As measured, Mn5Ge3 (P63/mcm) has a net moment of 1.62 μB/atom (on a bulk sample). Mn5Ge3 [P6_3/mcm] was studied in GGA-PBE, where its net magnetization equals 1.65 μB/atom.

CsRbTeI6 [F-43m] (+1.5% uniaxial strain along [001]) was studied in SCAN, where its computed minimum direct energy gap equals 1.718 eV.